At the HSE06 level, NaLiBe₂Sb₂ (space group P3̄m1, trigonal) (uniaxial ε_[112̄0] = +3.6%, ε_⊥ = 0) shows a computed band gap of 1.28 eV.

At the GW (G0W0 from r²SCAN) level, CuAgGa₂S₂Se₂ (space group P1, triclinic) (keeping the CuAgIn₂S₂Se₂ lattice) shows a computed smallest direct gap of 0.747 eV.

According to PBEsol, ZnWF₆ (space group P312, trigonal) (remark: doubtful: a missing or small moment may come from starting with too little spin, or none) has a lowest optical phonon at the zone centre (negative if imaginary) of 112.2 cm⁻¹.

At the PET-OMat-S+D3(BJ) (machine-learned potential) level, SnPtS₄ (space group P3̄m1, trigonal) (uniaxially strained by +1.5% along [11̄00]) shows an energy relative to the unstrained cell of 1.818 meV/atom and a uniaxial stress, positive in tension of 1.979 GPa.

According to HSE06, Ta₂Si (ditantalum silicide) (space group P4/nmm, tetragonal) has a computed band gap of 0.00 eV. As measured, Ta2Si (I4/mcm) has a band gap of 0 eV (metallic, no gap).

At the LDA level, ZrSnS₂Te₂ (space group P3m1, trigonal) (uniaxially strained by +1.5% along [112̄0]) shows a volume of 25.5 Å³ per atom.

According to r2SCAN, MgGaNO (space group Pca21) has a volume of 11.7 Å³ per atom.

According to LDA, HfTa₂Nb₃C₆ (space group P4mm, tetragonal) (remark: doubtful: it includes the strain energy of another functional's geometry) has an energy of formation of -0.70 eV per atom.

At the PBEsol level, MgZn₃Te₂SSe (space group Amm2, orthorhombic) shows an energy of formation of -0.66 eV per atom.

At the MACE-MPA-0 (machine-learned potential) level, RbSbO₂ (space group C2/c, monoclinic) shows a volume of 22.3 Å³ per atom.

According to r2SCAN, TiIrP (space group F4̄3m, cubic) has a lowest optical phonon at the zone centre (negative if imaginary) of 255.1 cm⁻¹, a mean lattice thermal conductivity at 300 K of 22.80 W/(m K) and a mean lattice thermal conductivity at 300 K with a single isotope of each element of 23.39 W/(m K).

According to LDA, Fe2CoPb (space group F-43m) has a density of states within about 0.2 eV of the Fermi level of 0.905 states/eV per atom, a mean Fermi velocity of 2.961 10⁵ m/s, a spin polarisation near the Fermi level of -51.27 % and a largest spin moment on one atom of 2.871 μB.

According to PBEsol, Li₃Zr₃PdPt₂Ga₃ (space group Imm2, orthorhombic) has a bulk modulus of 137 GPa.

At the r2SCAN level, Sr₄Au₄As₃P (space group Imm2, orthorhombic) (under biaxial strain of -1% in the (001) plane) shows a lowest optical phonon at the zone centre (negative if imaginary) of 26.82 cm⁻¹.

At the r²SCAN+rVV10 level, WSTe (space group R3m, rhombohedral) (at a pressure of 4.5 GPa) shows a volume of 20.0 Å³ per atom.

At the HSE06 level, BaIr₂As₂ (space group I4/mmm, tetragonal) (remark: doubtful: it includes the strain energy of another functional's geometry) shows an energy of formation of -0.79 eV per atom.

According to PBEsol, Sr₃As₂ (strontium arsenide) (space group P3̄m1, trigonal) has a bulk modulus of 36 GPa.

According to PBEsol, LaEuPo2 (space group P4/mmm) has a bulk modulus of 46 GPa.

At the r2SCAN level, K₂SbO₃F (space group I4mm, tetragonal) shows an energy of formation of -2.03 eV per atom.

According to WC, LaAgO (space group P4/nmm, tetragonal) (remark: without LO-TO splitting) has a top optical phonon of 460 cm⁻¹.

At the r2SCAN level, CsLiTe (space group P6̄m2, hexagonal) shows a computed band gap of 2.39 eV.

At the PET-OMAD-S (machine-learned potential) level, MgCdSeS (space group Pmm2, orthorhombic) (-2.25% (001) biaxial strain, out-of-plane dimension fixed) (remark: without LO-TO splitting) shows a top optical phonon of 284 cm⁻¹.

At the PET-OMat-S (machine-learned potential) level, In₂Al₄AsSb₅ (space group P3m1, trigonal) (remark: without LO-TO splitting) shows a top optical phonon of 338 cm⁻¹.

At the PBEsol level, Ba₃Sr₃As₂PBr₃ (space group Cm, monoclinic) (under biaxial strain of +1.2% in the (010) plane) (remark: doubtful) shows a static permittivity of 14.5.

At the SCAN level, inverse Heusler Fe2CoSi (space group F-43m) (+0.75% biaxial strain in the (001) plane) shows a net moment of 1.26 μB per atom. Experiment gives unstrained Fe2CoSi (F-43m) a saturation moment per atom of 1.22 μB (polycrystal, 5 K, SQUID magnetometry at 5 T).

According to EAM (force field), MoAl₇ (space group P2/m, monoclinic) has a lowest optical phonon at the zone centre (negative if imaginary) of 58.95 cm⁻¹.

At the LDA level, SrOs₂O₆ (space group P3̄1m, trigonal) shows a volume of 13.3 Å³ per atom.

At the HISS level, Pb₃SnTe₄ (space group C2/m, monoclinic) shows a computed smallest direct gap of 0.957 eV.

At the LDA level, Li2SiS3 (space group Imm2) shows a volume of 18.4 Å³ per atom.

According to HSE06, HfOsCoGa (space group F4̄3m, cubic) (keeping the HfFeCoGa lattice) has a lowest optical phonon at the zone centre (negative if imaginary) of 218.3 cm⁻¹.

According to r2SCAN, ReIr₅ (space group Cmmm, orthorhombic) has an energy of formation of -0.11 eV per atom.

At the HSE06 level, NaMgBN₂ (space group I4̄m2, tetragonal) shows a computed smallest direct gap of 4.083 eV.